First-principles data

[r2SCAN] BaNiP (space group P-6m2): volume per atom = 22.0 Å³/atom
[r2SCAN] titanium technetium arsenide TiTcAs2 (space group No. 26): volume per atom = 16.2 Å³/atom
[r²SCAN+rVV10] strontium magnesium antimonide SrMg2Sb2 (space group No. 164): volume per atom = 30.0 Å³/atom [experiment: volume = 29.96 Å³/atom (diffraction)]
[r2SCAN] half-Heusler AlLiSi: volume per atom = 17.4 Å³/atom [experiment: volume = 17.38 Å³/atom (diffraction)]
[HSE06] γ-CuI: volume per atom = 28.3 Å³/atom [experiment: volume = 29.08 Å³/atom (diffraction)]
[r2SCAN] YMgGa intermetallic (space group No. 189): volume per atom = 22.5 Å³/atom [experiment: volume = 22.47 Å³/atom (293 K, diffraction)]
[r2SCAN] chalcopyrite SnZnSb2: volume per atom = 31.5 Å³/atom
[r2SCAN] Sr6CaH12Br2 (space group P-6): volume per atom = 16.2 Å³/atom
[r²SCAN+rVV10] Zn3SbBr3 (space group Pmm2): volume per atom = 28.8 Å³/atom
[PBE] LaCeSi4 (space group P6/mmm): volume per atom = 20.7 Å³/atom
[r2SCAN] gallium aluminum selenide GaAlSe3 (space group No. 36): volume per atom = 23.8 Å³/atom
[HSE06] yttrium molybdenum oxide Y2MoO6 (space group No. 142): volume per atom = 12.9 Å³/atom [experiment: Y2MoO6 (C2/c): volume = 12.70 Å³/atom (diffraction)]
[PBEsol] Y2AlSi3 (space group Imm2): volume per atom = 19.3 Å³/atom
[r2SCAN] scandium osmium silicide Sc2Os3Si (space group No. 194): volume per atom = 16.0 Å³/atom
[r²SCAN+rVV10] Al(SCN)S (space group P-1): volume per atom = 17.5 Å³/atom
[r2SCAN] Pd9SrSb2P3 (space group No. 99): volume per atom = 17.1 Å³/atom
[r2SCAN] PaAu2Cd (space group Fm-3m): volume per atom = 21.2 Å³/atom
[LDA] YZnGa (space group P-6m2): volume per atom = 18.7 Å³/atom
[PBE] CrB-type VB: volume per atom = 9.1 Å³/atom [experiment: volume = 9.16 Å³/atom (295 K, diffraction)]
[r²SCAN+rVV10] lithium gallium hydride LiGaH4 (space group No. 63): volume per atom = 10.8 Å³/atom
[r2SCAN] lithium bismuth fluoride LiBiF6 (space group No. 148): volume per atom = 13.2 Å³/atom [experiment: volume = 13.55 Å³/atom (diffraction)]
[r2SCAN] rubidium gold oxide RbAuO (space group No. 139): volume per atom = 24.1 Å³/atom
[r²SCAN+rVV10] magnesium mercury tantalum oxide Mg7HgTa4O18 (space group No. 143): volume per atom = 10.9 Å³/atom
[r²SCAN+D4] La2O8I2 (space group No. 29): volume per atom = 15.5 Å³/atom